| Crystal | Symmetry | System | Theory | Calculated Eg (direct) [eV] | experiment |
|---|---|---|---|---|---|
| tetragonal Zn₅S₂Se₂Te | I4̄m2 | (100) surface plane, 4.0 Å slab | PBE | 1.783 | - |
| rhombohedral ZnHgSeTe | R3m | (112̄0) surface plane, 6.6 Å slab | PBE+D4 | 1.157 | - |
| sinoite (Si₂N₂O) | - | - | PBE0 | 7.295 | - |
| stishovite (SiO2) | P42/mnm | (001) surface, 12.1 Å film | HSE06@PBE | 4.405 | bulk SiO2 (P42/mnm): optical gap = 8.75 eV (single crystal, 290 K, optical absorption threshold) |
| monoclinic PbCdO₂ | P2₁/m | (010) surface plane, 8.0 Å slab | HSE06@PBE | 3.283 | - |
| tetragonal GaIn₂As₃ | I4̄m2 | (100) surface plane, 8.4 Å slab | HSEsol | 1.503 | - |
| cubic KBH4 | F-43m | - | HSE06 | 7.692 | - |
| trigonal GePbCSn | P3m1 | (112̄0) surface plane, 4.0 Å slab | LDA | 0.472 | - |
| 2H-GaSb | - | (112̄0) surface plane, 12.8 Å slab | LDA | 0.894 | GaSb (P63mc): band gap = 0.84 eV (nanostructure, monochromated valence EELS onset) |
| rhombohedral CdHgSTe | R3m | (112̄0) surface plane, 8.7 Å slab | revPBE | 1.218 | - |
| hexagonal BeF₂ | P6₂22 | - | GLLB-SC | 14.66 | - |
| GaAlPSb | P3m1 | (11-20) surface, 4.1 Å film | PBEsol | 1.645 | - |
| trigonal Te | P3₁21 | - | PBE | 0.192 | band gap = 0.33 eV (298 K) |
| monoclinic BiSb₃Se₃Te₃ | Cm | isolated sheet, 2-layer slab | r²SCAN | 0.475 | - |
| NbOI2 | C2 | - | HSE06@PBE | 1.705 | - |
| zinc-blende AlP | - | (110) surface plane, 5.8 Å slab | PBE+D3(BJ) | 0.593 | bulk AlP (F-43m): smallest direct gap = 3.62 eV |